Calculated properties

rhombohedral NiPtO₃ (R3̄, No. 148)
functional: r²SCAN+U
modulus of rigidity: 79 GPa
E-modulus: 210 GPa

Zn2AsP (P212121)
functional: r²SCAN+rVV10
calculated density: 5.44 g/cm^3
energy relative to competing phases: 35 meV/atom
cohesive energy of the solid: 2.70 eV atom⁻¹

rhombohedral NaOCN (R3m, No. 160)
functional: rev-vdW-DF2
atomic volume: 14.1 Å³/atom
experiment: volume = 13.93 Å³/atom (diffraction)

hexagonal Cs₂LiBi (P6₃/mmc, No. 194), temperature: 300
functional: r²SCAN+rVV10
lattice thermal conductivity along [001] at 300 K obtained by solving the BTE with r2SCAN force constants: 0.69 W/mK

orthorhombic AgCdAlTeSe₂ (C222₁, No. 20)
functional: r2SCAN
ΔEf: -0.64 eV atom⁻¹

rhombohedral SrHg₃Ti₄O₁₂ (R3̄, No. 148)
functional: r2SCAN
K0: 158 GPa

CuZnS2 (P3m1), (11-20) surface
functional: r2SCAN
electron work function: 6.04 eV

orthorhombic Ag₂MgGeTe₄ (Pmn2₁, No. 31)
functional: r2SCAN
K0: 41 GPa

tetragonal Pb₂Lu₂O₅ (P4̄m2, No. 115)
functional: HSE06
computed smallest direct gap: 2.95 eV
computed Eg (with SOC): 2.72 eV

tetragonal CaIrSi (P4/nmm, No. 129)
functional: r2SCAN
calculated density: 7.33 g/cm^3
energy relative to competing phases: 34 meV/atom
cohesive energy of the solid: 5.50 eV atom⁻¹
DOS at EF: 0.47 per eV per atom

LiAlW4Si7N16 (R-3m)
functional: r2SCAN
calculated density: 6.50 g/cm^3
energy relative to competing phases: 20 meV/atom
cohesive energy of the solid: 6.16 eV atom⁻¹

orthorhombic K₂MgTe₂ (Cmc2₁, No. 36)
functional: r²SCAN+rVV10
calculated density: 3.24 g/cm^3
energy relative to competing phases: 36 meV/atom
cohesive energy of the solid: 2.93 eV atom⁻¹